First-principles data

r2SCAN gives Zn3Hf2O7 (space group Cmc21, orthorhombic) an aa component of the lattice thermal conductivity tensor at room temperature (BTE with r2SCAN force constants) of 3.47 W m-1 K-1, a lattice thermal conductivity along the b axis at room temperature (BTE, r2SCAN) of 3.42 W m-1 K-1, a lattice thermal conductivity along the c axis at room temperature (BTE, r2SCAN) of 3.28 W m-1 K-1, a MFP below which phonons contribute 50% of κ_lat at room temperature (r²SCAN, BTE) of 43.3 nm, an average LTC at room temperature excluding isotope scattering, from r2SCAN Boltzmann transport calculations of 3.41 W m-1 K-1 and a r2SCAN BTE 4ph share of heat-carrying phonon scattering at room temperature of 6.3 %.
r2SCAN gives C15 ZrFe2 (space group Fd-3m) an average volume per atom of 14.9 Å3/atom. Measurements on it find a volume of 14.83 Å³/atom (diffraction).
r2SCAN predicts that cadmium metastannate (CdSnO3) (space group Pnma, orthorhombic) has an average volume per atom of 12.1 Å3/atom.
PBEsol gives C15 LaNi2 (space group Fd-3m, cubic) a ρ(300 K) of 29.8 μΩ-cm.
Boltzmann equation in the hybrid HSE06 predicts that PrZnSbO (space group P4/nmm) (temperature: 300) has a direction-averaged lattice thermal conductivity κ_lat at room temperature from the HSE06 phonon BTE of 3.43 W m-1 K-1, a phonon thermal conductivity κph in the direction where it is lowest, from the Boltzmann equation with HSE06 at room temperature of 1.87 W m-1 K-1, a lattice thermal conductivity anisotropy ratio κ_max/κ_min at room temperature (BTE, HSE06) of 2.24, a mean relative phonon linewidth at room temperature (BTE, HSE06) of 2.50 % and a fractional contribution of the wave-like channel to κph at room temperature (BTE, HSE06 force constants) of 4.00 %.
r2SCAN, on the structure from r2SCANh, of the electrons alone, at long wavelengths gives HgZn2Se3 (space group Fdd2) a r2SCAN refractive index of 2.800 and a birefringence Δn (r2SCAN) of 0.034.
Boltzmann equation in r2SCAN predicts that SrAs2P (space group P-1, triclinic) (temperature: 300) has a mean phonon Γ/ω at room temperature (r2SCAN BTE) of 1.84 % and a fraction of the phonon thermal conductivity carried by interband tunneling at room temperature (r2SCAN BTE) of 2.78 %.
r2SCAN+rVV10, Reuss's bound at 300 K gives Dy3SnSe2 (space group Immm, orthorhombic) a bulk modulus (Reuss bound) at room temperature calculated with r²SCAN of 72.2 GPa.